Simulation summary

According to r²SCAN, CuAlTe2 (space group Cmmm, No. 65) has a calculated lowest direct bandgap of 1.13 eV. When CuAlTe2 (chalcopyrite, I-42d) is measured, the band gap is 2.06 eV (300 K). At the HSE06 level, TlAsTeO6 (space group P312, No. 149) shows a calculated lowest direct bandgap of 3.47 eV. According to HSE06, KErBr4 (space group P2/c, No. 13) (remark: 4f levels left out) has a calculated lowest direct bandgap of 5.65 eV. According to HSE06, alpha-UO3 (space group P-3m1) has a calculated lowest direct bandgap of 3.26 eV. In the lab, UO3 (P21) shows a band gap of 2.17 eV (experimental value quoted from Idriss). According to HSE06, ScVO4 (space group Cmcm, No. 63) has a calculated lowest direct bandgap of 4.64 eV. In experiments on ScVO4 (I41/amd), the optical gap is 3.49 eV (77 K, lowest band of the luminescence excitation spectrum). At the HSE06 level, NiAs-type MgSe shows a calculated lowest direct bandgap of 3.46 eV. When MgSe (zincblende, F-43m) is measured, the band gap is 4.0 eV. At the HSE06 level, LaScO3 (space group Imma, No. 74) shows a calculated lowest direct bandgap of 5.57 eV. In experiments on LaScO3 (Pnma), the band gap is 6.0 eV (onset of optical conductivity). According to HSE06, CsCa(CN)3 (space group Fm-3m, No. 225) has a calculated lowest direct bandgap of 6.68 eV.